- wurtzite-stannite Cu₂MgSiS₄: SCAN a-axis length 7.530 Å, b 6.382 Å, cell length c 6.157 Å; vs observed: a = 7.563, b = 6.448, c = 6.179 Å (293 K, diffraction, on the paper's own axes)